DFT results

gray As [R-3m] by PET-OMat-S (machine-learned potential) → cell volume per atom 22.6 Å^3/atom [expt.: volume = 21.33 Å³/atom (78 K, diffraction)]
Ga₂AlBAs₄ [Pm, no. 6], +0.75% uniaxial strain along [100] by MACE-MPA-0 (machine-learned potential) → cell volume per atom 21.1 Å^3/atom
SrInCrF₆ [P-31c, no. 163] by PBE+U → cell volume per atom 17.2 Å^3/atom
ordered Ge₂.₅Si₀.₅N₄ [Pm, no. 6], -0.5% uniaxial strain along [010] by MACE-MPA-0 (machine-learned potential) → cell volume per atom 12.3 Å^3/atom
GaYSb₂ [P3m1, no. 156] by DFT-PBE → cell volume per atom 36.2 Å^3/atom
moncheite (platinum ditelluride), +1% uniaxial strain along [0001] by r²SCAN+D3(BJ) → cell volume per atom 24.9 Å^3/atom [expt.: unstrained PtTe2 (P-3m1): volume = 24.43 Å³/atom (diffraction)]
LaYAl₂O₆ [R32, no. 155], +0.75% biaxial strain in the (10-10) plane by DFT-PBE → cell volume per atom 10.9 Å^3/atom
PbGe3 [P-6m2] by MACE-MPA-0 (machine-learned potential) → cell volume per atom 27.8 Å^3/atom
TaNbC [P3m1, no. 156] by PET-OMat-S (machine-learned potential) → cell volume per atom 14.1 Å^3/atom
HfZr₂TiO₈ [Pmm2, no. 25] by MACE-MPA-0 (machine-learned potential) → cell volume per atom 11.4 Å^3/atom
CsAuC₂N₂ [R-3, no. 148] by MACE-MPA-0 (machine-learned potential) → cell volume per atom 29.2 Å^3/atom
IrPt [R-3m, no. 166], -1.5% biaxial strain in the (10-10) plane by DFT (r2SCAN) → cell volume per atom 14.6 Å^3/atom
CsMnP [P4/nmm, no. 129], spins ferromagnetic by DFT-PBEsol → cell volume per atom 29.2 Å^3/atom [expt.: CsMnP (P4/nmm): volume = 26.67 Å³/atom (diffraction)]
4H-silicon carbide by DFT-PBE → cell volume per atom 10.6 Å^3/atom [expt.: SiC (R3m): volume = 10.35 Å³/atom (diffraction)]
Ni₂HgSi [P4/mmm, no. 123], at 4 GPa by DFT-PBE → cell volume per atom 13.2 Å^3/atom
Ti₃NbCo₈ [P-4m2, no. 115], -1% uniaxial strain along [110] by DFT-PBEsol → cell volume per atom 11.8 Å^3/atom